Simulation summary

According to PET-OMAD-S (machine-learned potential), CaZnSn (space group P4/nmm, No. 129) (remark: without LO-TO splitting) has a highest optical phonon frequency at Γ of 193 cm^-1. According to MACE-MPA-0+D3(BJ) (machine-learned potential), rhombohedral BiAlO3 (space group R3c) (+0.8% biaxial strain in the (11-20) plane) has an E(ε) − E(0) of 1.114 meV/atom and a mean biaxial stress (tension positive) of 1.951 GPa. At the optB88-vdW level, ZnInGaHfN4 (space group Pm, No. 6) shows a ΔHf of -0.7 eV per atom. According to HSE06, Ba2HfZrN4 (space group I-4, No. 82) has a computed smallest direct gap of 3.144 eV. At the PBEsol level, Ga3NAs2 (space group P3m1) shows an average volume per atom of 19 Å3/atom. At the r2SCAN+D3(BJ) level, K2PBr5 (space group I4mm, No. 107) (remark: doubtful) shows a hole eff. mass (directional harmonic avg.) of 1.641 m₀. At the PBEsol level, InGa2AlP4 (space group I-42m, No. 121) (remark: without LO-TO splitting) shows a highest optical phonon frequency at Γ of 445 cm^-1. According to rev-vdW-DF2, SnWS3Se (space group P3m1, No. 156) has a ΔHf of -0.4 eV per atom. According to r2SCAN+D3(BJ), Hf2TiSe6 (space group R-3, No. 148) (+3% biaxial strain in the (0001) plane) has an E(ε) − E(0) of 18.86 meV/atom and a mean biaxial stress (tension positive) of 3.968 GPa. At the PBEsol level, Cs2SnCl4I2 (space group I4/mmm, No. 139) (remark: doubtful) shows a static dielectric constant ε0 of 8. According to r²SCAN, AgCuAl2Te4 (space group I-42m, No. 121) has a minimum optical phonon frequency ω_min at the Γ point (imaginary modes negative) of 49.27 cm^-1, an average lattice thermal conductivity at 300 K of 4.014 W/(m K), a κL (⊥ c, 300 K) of 4.342 W/(m K), a c-axis lattice thermal conductivity at 300 K of 3.358 W/(m K) and a Tr(κL)/3 at 300 K with zero isotopic mass variance of 4.065 W/(m K). According to rVV10, MoPtS3Te (space group P3m1, No. 156) (remark: without LO-TO splitting) has a highest optical phonon frequency at Γ of 324 cm^-1. At the PBEsol level, Pt6CdAg3 (space group Pm, No. 6) (+1.5% biaxial strain in the (010) plane) shows an electronic density of states near the Fermi level (within about 0.2 eV) of 0.639 states/eV per atom and a mean biaxial stress (tension positive) of 5.047 GPa. According to r2SCAN+SOC, TiCd2 (space group P6/mmm, No. 191) has a magnetization M of 0.5 μB per atom. According to GW (G0W0@HSE06), PbBr3 (space group C2/m, No. 12) (+3.38% shear strain between [100] and [010]) has a computed electronic band gap of 3.7 eV. According to SCAN+rVV10, gamma-triphosphorus pentanitride (space group Imm2, No. 44) has a computed smallest direct gap of 3.879 eV. According to MACE-MPA-0 (machine-learned potential), ZrPdAg (space group P4/nmm, No. 129) has a K0 of 107 GPa. At the HSE06 level, Ca2AuSb (space group I4/mmm, No. 139) shows a computed electronic band gap of 0.3 eV. At the PBEsol level, Ir3NiSi2 (space group P-4m2, No. 115) shows a ρλ perpendicular to the c-axis of 7.402 10⁻¹⁶ Ω m², an out-of-plane (c-axis) ρλ product of 8.537 10⁻¹⁶ Ω m², a Voigt-Reuss-Hill Poisson ratio ν_VRH of 0.363, a longitudinal acoustic velocity (polycrystalline average) of 5.080 km s⁻¹, a S-wave velocity of the polycrystalline material of 2.356 km s⁻¹ and a Debye temperature from elastic wave velocities of 327.3 K. According to PET-OMat-S (machine-learned potential), BeZnS2 (space group P-4m2, No. 115) (at 3 GPa) has an average lattice thermal conductivity at 300 K of 28.85 W/(m K), a κL (⊥ c, 300 K) of 32.88 W/(m K), a c-axis lattice thermal conductivity at 300 K of 20.79 W/(m K) and a Tr(κL)/3 at 300 K with zero isotopic mass variance of 31.97 W/(m K). According to SevenNet-l3i5+D3(BJ) (machine-learned potential), In2Ga4PSb5 (space group P3m1, No. 156) has an average volume per atom of 29 Å3/atom. At the TASK level, Zn5S2Se3 (space group R3m) shows a computed electronic band gap of 3.0 eV. In the lab, ZnS0.4Se0.6 (alloy, F-43m) shows a band gap of 2.83 eV (film, optical transmittance). At the HSE06 level, Nb2AlC MAX phase (space group P63/mmc) (remark: without LO-TO splitting) shows a highest optical phonon frequency at Γ of 661 cm^-1. According to HSE06, W2Mo (space group P4/mmm, No. 123) has an average volume per atom of 16 Å3/atom.